Computed values

Task: estimate the DFT (PBEsol) result for a 2D sheet of ordered Sn₀.₅Ge₀.₅Se (strained +4.8% along both in-plane axes).
Answer: hole mass (harmonic mean over directions) 0.577 m_e

Task: estimate the DFT (PBEsol) result for AsFe₆Ga (P-6m2, #187) (FM).
Answer: density of states within about 0.2 eV of the Fermi level 0.729 states/eV per atom, spin polarisation near the Fermi level -14.19 % and largest spin moment on one atom 2.242 μB

Task: estimate the DFT (PBEsol) result for MgZnO2 (P3m1) (-4.5% biaxial strain in the (0001) plane).
Answer: strain normal to the (0001) plane 4.536 %

Task: estimate the DFT (PBEsol) result for Co₆Ge₆Zr (P6/mmm, #191) ((11-20) plane strained biaxially by +0.8%).
Answer: density of states within about 0.4 eV of the Fermi level 0.710 states/eV per atom

Task: estimate the DFT (PBE) result for alpha-MnTe ((0001) plane strained biaxially by -1%) (remark: doubtful).
Answer: lattice constant a 4.077 Å, lattice constant c 6.548 Å, mean distance to the nearest neighbour 2.867 Å, shortest distance from Te to its first shell of neighbours 2.867 Å and longest distance from Te to its first shell of neighbours 2.867 Å
In the lab, unstrained MnTe (α, NiAs type, P63/mmc) shows a = 4.143 Å (293 K).

Task: estimate the DFT (r2SCAN) result for MoN (P6₃/mmc, #194) (+2.4% strain applied along the [0001] axis).
Answer: mean transverse strain -0.584 %

Task: estimate the GFN1-xTB (tight binding) result for hexagonal GaP.
Answer: volume 22.5 Å³/atom
In experiments on GaP (F-43m), the volume is 20.24 Å³/atom (diffraction).

Q: What does HSE06@PBE give for GeHfO₈Si₂ (Imm2, #44) (P = 10 GPa)?
A: The calculated smallest direct gap is 4.935 eV.

Q: What does TASK give for AsMnNa (P4/nmm, #129) ((110) plane strained biaxially by -1.2%)?
A: The mean electron effective mass is 1.63 m_e.

Task: estimate the PBE+U result for Fe₃Li₄O₈Sb (C2/m, #12).
Answer: formation energy -1.96 eV/atom

Q: What does DFT (PBE) give for In2TeS (Fmmm) (-2% biaxial strain in the (100) plane)?
A: The calculated band gap is 0.00 eV.

Q: What does DFT (r2SCAN) give for HfSi₄V₂Zr (Pm, #6) (with the lattice vectors of HfZrTi₂Si₄)?
A: The density of states within about 0.2 eV of the Fermi level is 0.586 states/eV per atom.

Q: What does DFT (PBEsol) give for 2H-GaSb (P = 2 GPa)?
A: The volume is 27.5 Å³/atom.

Task: estimate the DFT (PBEsol) result for KNi2Se2 (I4/mmm) (-2% biaxial strain in the (001) plane) (remark: without LO-TO splitting).
Answer: highest zone-center phonon frequency 240 cm-1

Q: What does DFT-LDA give for β-pyrochlore CsO₆W₂ ((001) plane strained biaxially by +2%)?
A: The calculated band gap is 0.00 eV.

Q: What does rev-vdW-DF2 give for ILi (I4/mmm, #139)?
A: The volume is 31.7 Å³/atom.
Measurements on ILi (Fm-3m) find a volume of 27.00 Å³/atom (diffraction).

Task: estimate the PET-MAD-S 1.6 (machine-learned potential) result for As₃Ga₂In₂Sb (Pm, #6).
Answer: formation energy -0.31 eV/atom

Task: estimate the PET-OMat-S (machine-learned potential) result for CSi₇ (Amm2, #38) (-1% strain applied along the [010] axis).
Answer: volume 17.5 Å³/atom

Q: What does DFT (PBE) give for PbSe₆SnTi₂ (P4/mmm, #123) (remark: doubtful)?
A: The density of states within about 0.2 eV of the Fermi level is 0.471 states/eV per atom.

Task: estimate the hybrid DFT (HSE06) result for AlGa₃In₂Sb₆ (P3m1, #156) (shear strain of +3% between the [1-100] and [11-20] directions) (remark: doubtful: the step to a band edge, which was taken from another method's bands, may not hold here).
Answer: calculated band gap 0.00 eV

Task: estimate the DFT-LDA result for ScSi₂Sn₂Sr (Amm2, #38) ((001) plane strained biaxially by -1%).
Answer: volume 22.0 Å³/atom

Q: What does PBE+D3(BJ) give for cubic F₂Hg (P = 10 GPa) (remark: doubtful)?
A: The mean electronic relative permittivity is 3.787.

Q: What does DFT (PBE) give for ordered In₀.₅Ga₀.₅N (P3m1, #156) (-3% strain applied along the [1-100] axis)?
A: The energy relative to the unstrained cell is 7.379 meV/atom and the uniaxial stress, positive in tension is -5.526 GPa.

Task: estimate the PBE+D3(BJ) result for rock-salt AgF (Fm-3m) (remark: doubtful).
Answer: density of states within about 0.2 eV of the Fermi level 0.169 states/eV per atom

Q: What does DFT (PBE) give for TiZr2NbSi4 (Pmmm)?
A: The lattice constant a is 3.757 Å, the lattice constant b is 4.660 Å, the lattice constant c is 7.612 Å, the density is 5.427 g/cm³, the mean distance to the nearest neighbour is 2.642 Å and the shortest distance from Ti to its first shell of neighbours is 2.595 Å.

Task: estimate the DFT (PBE) result for AsGaIn₂Sb₂ (P3m1, #156) (P = 3 GPa).
Answer: volume 30.2 Å³/atom

Task: estimate the PET-OMat-S (machine-learned potential) result for NbMo2CrN4 (P2/m) (+0.75% uniaxial strain along [100]).
Answer: volume 9.9 Å³/atom

Q: What does DFT (PBEsol) give for Ge₂NbSi₆Ti₂Zr (C222, #21)?
A: The volume is 15.0 Å³/atom.

Task: estimate the GFN1-xTB (tight binding) result for Ge3Si (R-3m) (+4.5% shear strain between [11-20] and [1-100]).
Answer: calculated band gap 0.00 eV

Task: estimate the WC result for HFeS2 (Pnnm).
Answer: density of states within about 0.2 eV of the Fermi level 0.367 states/eV per atom, spin polarisation near the Fermi level 6.84 % and largest spin moment on one atom 0.712 μB

Q: What does mBJ give for cubic PbTiO3 (Pm-3m)?
A: The calculated band gap is 2.12 eV.

Q: What does DFT (r2SCAN) give for zinc-blende SiGe (F-43m)?
A: The formation energy is 0.02 eV/atom.